DFT results

Task: estimate the MACE-MPA-0 (machine-learned potential) result for FeNi3Si2 (P-6m2).
Answer: C11 269.5 GPa, C12 287.0 GPa, C13 109.8 GPa, C33 343.6 GPa and C44 36.60 GPa

In experiments on unstrained BiNbO4 (P-1), the band gap is 3.36 eV (powder, diffuse reflectance).
Q: What does HSE06 give for BiNbO4 (Cmc21) (-2% uniaxial strain along [100])?
A: The calculated minimum direct band gap is 4.016 eV, the strain energy is 4.842 meV per atom and the σ_uniaxial (tensile > 0) is -5.437 GPa.

In the lab, SnSe2 (P-3m1) shows a formation enthalpy of -124.7 kJ/mol (298 K).
Q: What does RPA@r2SCAN give for tin(IV) selenide (P63/mmc)?
A: The formation energy is -0.14 eV atom⁻¹.

In the lab, Ga0.25Al0.75As (alloy, F-43m) shows a smallest direct gap of 2.42 eV (300 K, Schottky barrier photoresponse).
Task: estimate the PBEsol result for GaAl3As4 (P-43m).
Answer: calculated minimum direct band gap 1.222 eV